{"compound": "Ca3NTe", "space_group": "Pm-3m", "method": "PBE", "volume [Å³/atom]": 23.2}
{"compound": "Fe3 Li2 Mo1 O8", "space_group": "C2, No. 5", "method": "r2SCAN+U", "calculated band gap [eV]": 1.13}
{"compound": "Ag1 B1 Se4 Tl2", "space_group": "P-1, No. 2", "method": "r2SCAN+rVV10", "volume [Å³/atom]": 24.7}
{"compound": "Co2 H2 Ti3", "space_group": "I4/mmm, No. 139", "method": "r2SCAN", "net magnetic moment [μB/atom]": 0.27}
{"compound": "Mg4 Ni6 P1 Si1", "space_group": "R-3m, No. 166", "method": "PBEsol", "net magnetic moment [μB/atom]": 0.00}
{"compound": "As2 Hf6 Rh1", "space_group": "P-62m, No. 189", "method": "r2SCAN", "volume [Å³/atom]": 19.2}
{"compound": "Nb1 O3 Tl1", "space_group": "C2/m, No. 12", "method": "r2SCAN", "net magnetic moment [μB/atom]": 0.00}
{"compound": "Cs2 Hg3 I8", "space_group": "Cm, No. 8", "method": "r2SCAN+rVV10", "formation energy [eV/atom]": -0.80}
{"compound": "Ba3 Cl1 H5", "space_group": "R3m, No. 160", "method": "HSE06", "calculated least direct gap [eV]": 3.13}
{"compound": "LiBa2MgAs2", "space_group": "Ibam", "method": "r2SCAN", "net magnetic moment [μB/atom]": 0.14}
{"compound": "Al1 Ba1 H5", "space_group": "Pna21, No. 33", "method": "HSE06", "calculated band gap [eV]": 3.65}
{"compound": "Li13Sb3Te2", "space_group": "C2/m", "method": "r2SCAN+rVV10", "net magnetic moment [μB/atom]": 0.00}
{"compound": "CoCl2", "space_group": "Cmce", "method": "PBE", "calculated band gap [eV]": 0.39, "measured": "CoCl2 (R-3m): optical gap = 3.35 eV (single crystal, charge-transfer absorption edge)"}
{"compound": "Fe6 Sn6 Zr1", "space_group": "P6/mmm, No. 191", "method": "r2SCAN", "net magnetic moment [μB/atom]": 0.00}
{"compound": "B2 Li1 Lu1 O6 Rb2", "space_group": "P-3m1, No. 164", "method": "HSE06", "calculated band gap [eV]": 5.78}
{"compound": "Bi2 K3", "space_group": "C2/c, No. 15", "method": "r2SCAN+rVV10", "formation energy [eV/atom]": -0.47}
{"compound": "Tb5Ga3", "space_group": "I4/mcm", "method": "r2SCAN", "volume [Å³/atom]": 25.8}
{"compound": "Ca1 O5 Si1 V1", "space_group": "P21/c, No. 14", "method": "r2SCAN", "calculated band gap [eV]": 0.65}
{"compound": "Li1 O5 V4", "space_group": "P-1, No. 2", "method": "r2SCAN", "volume [Å³/atom]": 9.3}
{"compound": "LiCrVTe3", "space_group": "R3c", "method": "r2SCAN+rVV10", "largest atomic moment [μB]": 3.43, "magnetisation [T]": 0.52, "size of the spin polarisation at Fermi level [%]": 99, "lead of parallel spins over the best other order [meV per magnetic atom]": 50.4}
{"compound": "Cl1 Cu1 Hg1 Se1", "space_group": "Pbam, No. 55", "method": "HSE06", "calculated least direct gap [eV]": 1.59}
{"compound": "H1 Sc2", "space_group": "P3m1, No. 156", "method": "PBE", "formation energy [eV/atom]": -0.32}
{"compound": "chalcopyrite CuInS2", "space_group": "I-42d, No. 122", "method": "r2SCAN", "density [g/cm³]": 4.75, "energy above competing phases [meV/atom]": -43, "cohesive energy [eV/atom]": 3.68, "measured": "density = 4.75 g/cm³ (chalcopyrite)"}
{"compound": "Cs2NiF6", "space_group": "Fm-3m", "method": "r2SCAN+U", "density [g/cm³]": 4.14, "energy above competing phases [meV/atom]": -108}
{"compound": "Ni2 O7 V2", "space_group": "P-31m, No. 162", "method": "r2SCAN+rVV10", "density [g/cm³]": 3.74, "cohesive energy [eV/atom]": 5.71}
{"compound": "Ag1 F6 Rb2 Rh1", "space_group": "Fm-3m, No. 225", "method": "r2SCAN", "formation energy [eV/atom]": -2.27}
{"compound": "ZnGaCrO4", "space_group": "Imma", "method": "r2SCAN+U", "net magnetic moment [μB/atom]": 0.00}
{"compound": "Cu1 F6 Fe1 Na1", "space_group": "C2/c, No. 15", "method": "PBE", "calculated least direct gap [eV]": 0.06}
{"compound": "As4 Co1 Os1", "space_group": "C2/m, No. 12", "method": "r2SCAN", "calculated band gap [eV]": 0.00}
{"compound": "As1 Rh1 S1", "space_group": "F-43m, No. 216", "method": "r2SCAN", "bulk modulus [GPa]": 145}
{"compound": "Cl6 Rb3 Y1", "space_group": "P21/c, No. 14", "method": "HSE06", "volume [Å³/atom]": 35.1}
{"compound": "Ce1 Co2 Ni1", "space_group": "R-3m, No. 166", "method": "r2SCAN", "net magnetic moment [μB/atom]": 0.00}